DFT results

## ordered Nb₂In₀.₅Ga₀.₅C [P6̄m2, No. 187]
r²SCAN results
V/N: 15 A^3/atom

## C₂₂H₃₂Na₂O₁₆ [P1̄, No. 2]
r²SCAN+rVV10 results
V/N: 9 A^3/atom

## Nb6 V1 W1 [Amm2, No. 38]
r²SCAN results
V/N: 17 A^3/atom

## Li3 O6 Sb1 Zn2 [C2/m, No. 12]
r²SCAN results
V/N: 10 A^3/atom

## Cs2 Hf1 Ho2 Te6 [C2/m, No. 12]
r²SCAN+rVV10 results
V/N: 39 A^3/atom

## Al1 Mn3 Pd12 [P4/mmm, No. 123]
r²SCAN results
V/N: 15 A^3/atom

## As1 O5 Pa1 [C2/c, No. 15]
r²SCAN results
V/N: 17 A^3/atom

## MnZrTaO6 [P42nm]
r²SCAN+U results
V/N: 12 A^3/atom

## C3H4N6O2 [P21/c]
r²SCAN+rVV10 results
V/N: 10 A^3/atom
experiment: volume = 10.23 Å³/atom (295 K, diffraction)

## C₆H₁₀O₆ [C2, No. 5]
r²SCAN+rVV10 results
V/N: 9 A^3/atom
experiment: volume = 9.23 Å³/atom (296 K, diffraction)

## C1 Pd1 Ti3 [I4/mcm, No. 140]
r²SCAN results
V/N: 14 A^3/atom

## Ba1 Pa2 Se5 [I4/mcm, No. 140]
r²SCAN+rVV10 results
V/N: 27 A^3/atom

## N1 Ni1 Sr2 Zn1 [P4/mmm, No. 123]
r²SCAN results
V/N: 21 A^3/atom

## Hg1 Na2 O6 Pu1 [Pnnm, No. 58]
r²SCAN results
V/N: 15 A^3/atom

## Be8 Mo3 Os1 [P3m1, No. 156]
r²SCAN results
V/N: 10 A^3/atom

## ordered Hf₂Ge₀.₅Si₀.₅C [P6̄m2, No. 187]
r²SCAN results
V/N: 16 A^3/atom

## Cs1 F6 Mo1 Rb2 [P2₁/c, No. 14]
r²SCAN+U results
V/N: 21 A^3/atom

## La2Mg3Zn2 [C2/m]
r²SCAN results
V/N: 25 A^3/atom

## ordered Rb₀.₈K₀.₂H [Immm, No. 71]
r²SCAN+rVV10 results
V/N: 25 A^3/atom

## ordered Cs₀.₆Na₀.₄Cl [Immm, No. 71]
r²SCAN+rVV10 results
V/N: 31 A^3/atom

## Ge1 Rh1 Sc2 Si1 [C2/m, No. 12]
r²SCAN results
V/N: 17 A^3/atom

## Pd3 Sr6 Zn1 [P2₁/m, No. 11]
r²SCAN results
V/N: 35 A^3/atom

## Co1 In1 Ir1 Ti1 [F4̄3m, No. 216]
r²SCAN results
V/N: 15 A^3/atom

## C1 Cl6 Gd4 [Pbam, No. 55]
r²SCAN+rVV10 results
V/N: 28 A^3/atom